DFT (r2SCAN) predicts that KB$_2$F$_7$ (P1) has a high-frequency relative permittivity of 1.78.

DFT (r2SCAN) predicts that CaTlLiO$_3$ (C2/m) has a high-frequency relative permittivity of 4.49, a minimum optical vibrational frequency of 35 cm^-1, a highest optical phonon frequency for q → 0 including the nonanalytic term of 546 cm^-1 and a Li vibrational wavenumber (in phase with its own images) of 256 cm^-1.

DFT (r2SCAN) gives Na$_4$Cr$_2$O$_8$·3H$_2$O (Fdd2) a high-frequency relative permittivity of 2.63, a frequency of the softest optical mode at the Brillouin-zone center of 49 cm^-1, a highest optical phonon frequency for q → 0 including the nonanalytic term of 3588 cm^-1 and an average polar-mode frequency ⟨ω⟩ of 147 cm^-1.

DFT (r2SCAN) predicts that trigonal ZrLi$_2$F$_6$ has a high-frequency relative permittivity of 2.27, a minimum optical vibrational frequency of 165 cm^-1, a highest optical phonon frequency for q → 0 including the nonanalytic term of 634 cm^-1, a maximum principal refractive index n$_{max}$ of 1.51 and a largest principal component of the Born dynamical charge on zirconium of 4.60 e.

DFT-PBEsol predicts that MgLiF$_3$ (P2$_1$/c) has a high-frequency relative permittivity of 2.04, a frequency of the softest optical mode at the Brillouin-zone center of 42 cm^-1, a highest optical phonon frequency for q → 0 including the nonanalytic term of 633 cm^-1 and a polar coupling factor 1/ε(∞) − 1/ε(0) of 0.407.

DFT (r2SCAN) predicts that Rb4WRe2O12 (I-42d) has a high-frequency relative permittivity of 2.35, a frequency of the softest optical mode at the Brillouin-zone center of -10 cm^-1 and a highest optical phonon frequency for q → 0 including the nonanalytic term of 1006 cm^-1.

hybrid DFT (HSE06) predicts that InTlCs$_2$F$_6$ (Fm$\bar{3}$m) has a high-frequency relative permittivity of 2.39, a frequency of the softest optical mode at the Brillouin-zone center of -53 cm^-1 and a highest optical phonon frequency for q → 0 including the nonanalytic term of 491 cm^-1.

DFT (r2SCAN) predicts that Ti$_2$Ca$_5$Sb$_6$ (Pbam) has a high-frequency relative permittivity of 11.96, a frequency of the softest optical mode at the Brillouin-zone center of 42 cm^-1 and a highest optical phonon frequency for q → 0 including the nonanalytic term of 289 cm^-1.

DFT (r2SCAN) gives TiMgLi$_2$O$_4$ (I$\bar{4}$m2) a high-frequency relative permittivity of 4.44, a frequency of the softest optical mode at the Brillouin-zone center of -119 cm^-1 and a highest optical phonon frequency for q → 0 including the nonanalytic term of 779 cm^-1.

DFT (r2SCAN) predicts that NaAlSiO4 (I-4) has a high-frequency relative permittivity of 2.32, a frequency of the softest optical mode at the Brillouin-zone center of 122 cm^-1, a highest optical phonon frequency for q → 0 including the nonanalytic term of 1089 cm^-1 and an average polar-mode frequency ⟨ω⟩ of 182 cm^-1.

DFT (r2SCAN) gives YCa$_2$AgS$_4$ (Cmmm) a high-frequency relative permittivity of 5.58, a minimum optical vibrational frequency of 16 cm^-1, a highest optical phonon frequency for q → 0 including the nonanalytic term of 336 cm^-1 and a ν(Ag) with the other atoms fixed of 35 cm^-1.

DFT-PBEsol predicts that Hg(IO3)2 (P3) has a high-frequency relative permittivity of 5.12, a frequency of the softest optical mode at the Brillouin-zone center of 34 cm^-1, a highest optical phonon frequency for q → 0 including the nonanalytic term of 757 cm^-1 and an average polar-mode frequency ⟨ω⟩ of 97 cm^-1.

DFT (r2SCAN) gives Ba$_6$B$_{14}$O$_{27}$ (C2) a high-frequency relative permittivity of 2.63, a frequency of the softest optical mode at the Brillouin-zone center of 13 cm^-1 and a highest optical phonon frequency for q → 0 including the nonanalytic term of 1567 cm^-1.

DFT (r2SCAN) gives BaAl2O4 (I-4) a high-frequency relative permittivity of 2.73, a frequency of the softest optical mode at the Brillouin-zone center of 103 cm^-1 and a highest optical phonon frequency for q → 0 including the nonanalytic term of 951 cm^-1.

DFT (r2SCAN) gives MgCO3 (R32) a high-frequency relative permittivity of 2.63, a frequency of the softest optical mode at the Brillouin-zone center of 212 cm^-1, a highest optical phonon frequency for q → 0 including the nonanalytic term of 1597 cm^-1 and an average polar-mode frequency ⟨ω⟩ of 287 cm^-1.

DFT (r2SCAN) predicts that PbCsI$_3$ (P6$_3$/mmc) has a high-frequency relative permittivity of 4.21.

DFT (r2SCAN) gives Pb$_2$LiRbTe$_3$ (R3m) a high-frequency relative permittivity of 9.53.

DFT (r2SCAN) gives RbAgNb2O6 (R3m) a high-frequency relative permittivity of 5.33, a minimum optical vibrational frequency of 12 cm^-1, a highest optical phonon frequency for q → 0 including the nonanalytic term of 895 cm^-1 and an Ag vibrational wavenumber (in phase with its own images) of 62 cm^-1.

DFT (r2SCAN) predicts that LaBiNb2O8 (P2) has a high-frequency relative permittivity of 5.41, a frequency of the softest optical mode at the Brillouin-zone center of 57 cm^-1, a highest optical phonon frequency for q → 0 including the nonanalytic term of 801 cm^-1 and an average polar-mode frequency ⟨ω⟩ of 78 cm^-1.

DFT (r2SCAN) predicts that PbBrF (P4/nmm) has a high-frequency relative permittivity of 4.92.

DFT-PBEsol predicts that Li2O (Fm-3m) has a high-frequency relative permittivity of 2.94, a frequency of the softest optical mode at the Brillouin-zone center of 444 cm^-1, a highest optical phonon frequency for q → 0 including the nonanalytic term of 706 cm^-1 and a polar coupling factor 1/ε(∞) − 1/ε(0) of 0.205. Experimentally, it has an electronic permittivity of 2.68 (infrared reflectivity).

DFT (r2SCAN) predicts that V$_2$O$_5$ (Pmc2$_1$) has a high-frequency relative permittivity of 5.08, a frequency of the softest optical mode at the Brillouin-zone center of 61 cm^-1, a highest optical phonon frequency for q → 0 including the nonanalytic term of 1083 cm^-1 and an average polar-mode frequency ⟨ω⟩ of 244 cm^-1. Experiment gives V2O5 (Pmmn) an electronic permittivity of 4.

DFT (r2SCAN) predicts that Pd$_3$K$_2$Te$_4$ (R$\bar{3}$m) has a high-frequency relative permittivity of 8.18.

DFT (r2SCAN) predicts that WNbLiO$_6$ (R3) has a high-frequency relative permittivity of 5.13, a frequency of the softest optical mode at the Brillouin-zone center of 127 cm^-1, a highest optical phonon frequency for q → 0 including the nonanalytic term of 985 cm^-1 and an average polar-mode frequency ⟨ω⟩ of 168 cm^-1.